formula  symmetry  functional  result  expt.
Li2S5O16  C2/c  r²SCAN  minimum S–O interatomic distance 1.42 Å; minimum Li–O interatomic distance 1.90 Å  -
hafnium telluride Hf5Te8  C2/m  HSE  computed E_gap 0.00 eV  -
intermetallic LaMg4Zn8  I4/mmm  r²SCAN  free-carrier plasma energy without interband screening 5.04 eV; unscreened plasma energy (minimum over polarisation directions) 4.29 eV; ħω of the lowest plasmon 12.20 eV; plasmonic FOM (−Re ε/Im ε) at 633 nm 0.62; αs (opaque sample) 27 %; daylight transmittance of a 10 nm film 13 %  -
La4BiSb2As  P2/m  r2SCAN+rVV10  partial DOS of La 5d states at EF per eV and La atom 0.052; partial DOS of La 4f states at EF per eV and La atom 0.015; partial DOS of Bi 6s states at EF per eV and Bi atom 0.00; partial DOS of Bi 6p states at EF per eV and Bi atom 0.065; partial DOS of Sb 5s states at EF per eV and Sb atom 0.00; partial DOS of Sb 5p states at EF per eV and Sb atom 0.059  -
TlCoPaS3  Cmcm  r²SCAN  computed SOC-corrected band gap 0.00 eV  -
Hg2TeSe  R3m  r2SCAN+rVV10  number of 4p electrons per selenium atom in filled states 4.9; occupied Se 4p band centre relative to EF -2.88 eV  -
bismuth palladium oxide Bi2PdO5  Pnma  r²SCAN  r2SCAN gap without SOC 0.22 eV  -
intermetallic Sc6RhAu5  Cmmm  r²SCAN  CIELAB lightness 64; color coordinate a* 19; CIE 1976 b* coordinate 8; CIE 1976 a,b chroma 20  -
zavaritskite (BiOF)  P4/nmm  HSE  computed E_gap 3.83 eV  band gap = 3.64 eV (optical gap)
RaSbO2At  Cmcm  r2SCAN+rVV10  EFG Vzz (Ra) -10.3 ×10²¹ V/m²; electric field gradient asymmetry η at the radium nucleus 0.59; EFG Vzz (Sb) -25.9 ×10²¹ V/m²; electric field gradient asymmetry η at the antimony nucleus 0.33; abs(CQ) for Sb 340 MHz; frequency of the uppermost Sb NQR line 99.8 MHz  -
CaMgAgAu  F-43m  r²SCAN  partial DOS of Ca 3d states at EF per eV and Ca atom 0.52; partial DOS of Ag 4d states at EF per eV and Ag atom 0.025; partial DOS of Au 5d states at EF per eV and Au atom 0.045  -
RbKGeSe2S  C2/m  r2SCAN+rVV10  mh* along b 0.69 m_0; hole effective mass at 10° from the c axis 4.4 m_0; valence-band hole effective mass at an angle of 10° to the reciprocal axis a* 8.9 m_0  -